When W4SeTe7 in Pm is calculated with GLLB-SC, the calculated direct band gap is 1.086 eV.
When SnGeSeTe in R3m (uniaxially strained by +1% along [0001]) is calculated with HSE06@PBE, the calculated direct band gap is 0.680 eV.
When MoSSe in P-3m1 is calculated with rVV10, the calculated direct band gap is 1.456 eV.
We ran DFT-PBE on Ca2VN3 in C2/c (+2.25% (001) biaxial strain) and found that its calculated direct band gap is 1.835 eV.
We ran PBE0@PBE on NaNbO3 in Pna21 (+3% (001) biaxial strain) and found that its calculated direct band gap is 5.178 eV. Measurements on unstrained NaNbO3 (Pbcm) find a smallest direct gap of 4.45 eV (295 K, spectroscopic ellipsometry).
We ran HSEsol on a sheet of ZrSe2 and found that its calculated direct band gap is 1.821 eV.
We ran GW (G0W0 from PBE) on cubic perovskite RbMgF3 in Pm-3m and found that its calculated direct band gap is 11.37 eV.
We ran GLLB-SC on Mg2ZnO3 in P-6m2 (+2.4% uniaxial strain along [1-100]) and found that its calculated direct band gap is 4.335 eV.